{"formula": "LiSbSe₂", "sg": "R3̄m, #166", "xc": "revPBE0", "calculated min. direct gap [eV]": 1.875}
{"formula": "Co₅Hf", "sg": "F4̄3m, #216", "xc": "r2SCAN", "net magnetic moment μ [μB/atom]": 1.3}
{"formula": "FeScBa₂O₆", "sg": "P4/mmm, #123", "case": "spins parallel", "xc": "PBEsol", "net magnetic moment μ [μB/atom]": 0.3}
{"formula": "GaAl4As2Sb3", "sg": "I-4m2", "xc": "PET-OMat-S+D3(BJ) (machine-learned potential)", "remark": "without LO-TO splitting", "highest-frequency Γ mode without LO–TO splitting [cm^-1]": 359}
{"formula": "SnCdGe2As4", "sg": "P1", "xc": "r2SCAN", "V/N [A^3/atom]": 26}
{"formula": "urea (CH4N2O)", "sg": "P-421m", "case": "at 2 GPa", "xc": "GLLB-SC", "calculated min. direct gap [eV]": 8.741, "lab value": "CH4N2O (P-421m) at ambient pressure: optical gap 6.18 eV (optical data)"}
{"formula": "InAl4BP6", "sg": "Cm", "xc": "PBEsol", "median optical transition energy E_med [eV]": 4.535}
{"formula": "TaHfS₂Se₂", "sg": "C2/m, #12", "xc": "TM", "DOS near EF (about ±0.2 eV) [states/eV per atom]": 0.367}